TiCoB (Pnma, #62) was studied in DFT (r2SCAN), where its magnetic moment equals 0.00 μ_B/atom.
Within DFT (r2SCAN), ordered W<sub>0.75</sub>Mo<sub>0.25</sub>O<sub>2</sub> (P1, #1) (without spin polarization) is found to have a B<sub>0</sub> of 269 GPa.
KBaMo<sub>2</sub>O<sub>6</sub> (I-4m2, #119) was studied in r2SCAN+U, where its volume equals 13.0 A^3/atom.
Ag<sub>2</sub>BaGeSe<sub>4</sub> (I222, #23) was studied in DFT (r2SCAN), where its magnetic moment equals 0.00 μ_B/atom.
Ba<sub>2</sub>InReO<sub>6</sub> (Fm-3m, #225) was studied in DFT (r2SCAN), where its ΔE<sub>f</sub> equals -2.39 eV per atom.
CsAlI<sub>4</sub> (I-4, #82) was studied in r2SCAN+rVV10, where its magnetic moment equals 0.00 μ_B/atom.
Within DFT (r2SCAN), rock-salt YP is found to have a volume of 22.9 A^3/atom. Experimentally, it has a volume of 22.69 Å³/atom (diffraction).
Within DFT (r2SCAN), NaCaSbO<sub>4</sub> (P2/c, #13) is found to have a volume of 15.8 A^3/atom.
Within DFT (r2SCAN), Li<sub>2</sub>BeSiO<sub>4</sub> (I-42m, #121) is found to have a ρ of 2.76 g/cm3, an E<sub>compound</sub> − E<sub>competing</sub> phases of 84 meV atom⁻¹ and an E<sub>coh</sub> per atom of 5.60 eV per atom. Measurements on Li2BeSiO4 (liberite, Pc) find a density of 2.688 g/cm³.
Within r2SCAN linear response, mean field, RbFeSBr2 (Pbcm) (transition: Néel) is found to have a mean-field T_N from linear-response exchange constants of 1360 K.
ZrIBr (R3m, #160) was studied in r2SCAN+rVV10, where its ρ equals 5.92 g/cm3, its E<sub>compound</sub> − E<sub>competing</sub> phases equals 38 meV atom⁻¹ and its E<sub>coh</sub> per atom equals 4.22 eV per atom.
Within r2SCAN+rVV10, K<sub>3</sub>InAs<sub>2</sub> (Ibam, #72) is found to have a ρ of 3.21 g/cm3, an E<sub>compound</sub> − E<sub>competing</sub> phases of -24 meV atom⁻¹ and an E<sub>coh</sub> per atom of 2.53 eV per atom.
Sc<sub>2</sub>ZnGa (Cmcm, #63) was studied in DFT (r2SCAN), where its ΔE<sub>f</sub> equals -0.49 eV per atom.
Within DFT (r2SCAN), Ni<sub>3</sub>CdB (Pm-3m, #221) is found to have a magnetic moment of 0.00 μ_B/atom.
Within r2SCAN+rVV10, Co3Ni2Rh (C2/m) is found to have a maximum on-site magnetic moment of 2.03 μB, a magnetisation μ<sub>0M</sub> of 1.39 T, an absolute spin polarisation at the Fermi level of 72 % and an energy change from FM to the most stable non-FM ordering of 112 meV per magnetic atom.
AgTaSe<sub>3</sub> (Cmcm, #63) was studied in DFT (r2SCAN), where its ΔE<sub>f</sub> equals -0.61 eV per atom.
OsBe<sub>3</sub> (Fm-3m, #225) was studied in DFT (r2SCAN), where its ρ equals 9.38 g/cm3, its E<sub>coh</sub> per atom equals 4.95 eV per atom and its N(E<sub>F</sub>) equals 0.23 per eV per atom.
Within DFT (r2SCAN), K2TlYO4 (P2/m) (remark: the crystal is unstable) is found to have an O<sub>2</sub> release energy of 2.40 eV per molecule.
K<sub>5</sub>Ni<sub>2</sub>O<sub>6</sub> (C2/m, #12) was studied in DFT (r2SCAN), where its ΔE<sub>f</sub> equals -1.30 eV per atom.
Within DFT-PBE, Ru$_{2}$CeB$_{2}$ (#70) is found to have a magnetic moment of 0.00 μ_B/atom.
Within DFT (r2SCAN), CoFe<sub>2</sub>Se<sub>4</sub> (C2/m, #12) (without spin polarization) is found to have a ΔE<sub>f</sub> of -0.10 eV per atom.
Within DFT (r2SCAN), Sc<sub>2</sub>Co (I4/mcm, #140) is found to have a ρ of 4.40 g/cm3 and a N(E<sub>F</sub>) of 1.04 per eV per atom.
Within hybrid DFT (HSE06), NaHF(BF<sub>4</sub>) (C2, #5) is found to have a theoretical band gap of 9.97 eV.
Within hybrid DFT (HSE06), BaCO<sub>3</sub> (R3m, #160) is found to have a theoretical minimum direct band gap of 6.82 eV.
Within DD-r2SCANH with spin-orbit coupling, cubic double perovskite Ba<sub>2</sub>YBiO<sub>6</sub> is found to have an excess of the smallest direct bandgap over the fundamental bandgap at the DD-r2SCANH level of 0.02 eV.
MnScAlO<sub>4</sub> (R3m, #160) (bands: r2scan) was studied in DFT (r2SCAN), where its bandwidth W of the frontier d states equals 2.35 eV, its dominant hopping parameter t for the frontier d bands equals 0.465 eV and its energy spread of the frontier d-orbital levels equals 1.20 eV.
Within DFT (r2SCAN), SrCo<sub>3</sub>Ga<sub>2</sub> (P6/mmm, #191) (without spin polarization) is found to have a ρ of 7.30 g/cm3, an E<sub>coh</sub> per atom of 3.56 eV per atom and a N(E<sub>F</sub>) of 1.06 per eV per atom.
Within HSE06+D3, VMoO5 (P4/n) is found to have a theoretical minimum direct band gap of 1.74 eV and a ρ of 4.19 g/cm3. In the lab, it shows an optical gap of 0.9 eV (direct allowed plot, lower of two edges, photoacoustic spectroscopy).
Within DFT (r2SCAN), YFe6Co7 (R-3c) is found to have a volume of 12.9 A^3/atom.
RbVF3 (P63/mmc) was studied in DFT (r2SCAN), where its maximum on-site magnetic moment equals 2.14 μB, its magnetisation μ<sub>0M</sub> equals 0.00 T and its energy change from FM to the most stable non-FM ordering equals -180 meV per magnetic atom.
Within hybrid DFT (HSE06), KYS<sub>2</sub> (P6<sub>3</sub>/mmc, #194) is found to have a theoretical minimum direct band gap of 4.01 eV.
double perovskite Ba2CoWO6 (double counting: following, kelvin: 600) was studied in PBEsol+DMFT at 600 K, paramagnetic, where its PM-phase electronic gap within DMFT equals 2.4 eV, its largest long-lived local moment of the paramagnet along a single axis from dynamical mean-field theory equals 2.9 μB and its largest equal-time local moment ⟨m_z²⟩^(1/2) from dynamical mean-field theory (DMFT) equals 2.90 μB. In experiments on Ba2CoWO6 (Fm-3m), the optical gap is 2.6 eV (single crystal, surface photovoltage at room temperature).